Simulation summary

crystal; symmetry; case; method; remark; result; experiment
LuYCo4; F-43m; -; r²SCAN, at 300 K with vibrations; -; volume at 300 K with vibrations by r2SCAN 15.24 Å³ per atom; -
S1 Sc1 Te1; P1̄; temperature: 600, bands: hse06, carriers: holes, doping: 19; perturbation theory (r²SCAN); -; electronic permittivity, as AMSET was given it 13.7; -
B8 Ca1 Cr1 Na3 P16 Re3 (0001); R3m; no spin; r2SCAN; -; surface energy 0.97 J/m²; -
Ba1 Cd1 F1 P1; P4/nmm; temperature: 300; r2SCAN; -; lattice thermal conductivity along c at 300 K by the Boltzmann equation in r2SCAN 2.86 W/(m K); -
ordered Sn₀.₅Ge₀.₅O₂; P2₁/c; -; r2SCAN; -; net moment 0.00 μB per atom; -
ZnTaMo3O8; P21; (10-1) surface; r²SCAN+U; -; surface energy 1.23 J/m²; -
Sr2Cu7O9; P2/m; -; HSE06; -; energy of formation -1.18 eV per atom; -
Cs2TlSb3As4; P212121; -; r²SCAN+rVV10; -; energy of formation -0.30 eV per atom; -
Hf7 O9 Ti2; P6̄2m; -; r²SCAN+U; the magnetic order is undecided; "largest atomic moment 0.22 μB; magnetisation 0.00 T; size of the spin polarisation at Fermi level 0.00 %; lead of parallel spins over the best other order -1 meV per magnetic atom"; -
Pb1 Sr2; Fm3̄m; -; r2SCAN; -; volume 43.6 Å³ per atom; Pb1 Sr2 (Pnma): volume 38.47 Å³/atom (diffraction)
As4 Cd3 Ga4 Hg1 S4; Pm; -; r²SCAN+rVV10; -; volume 23.7 Å³ per atom; -
K1 Nb1 O2; P6₃/mmc; -; r²SCANh; -; theoretical band gap 1.89 eV; -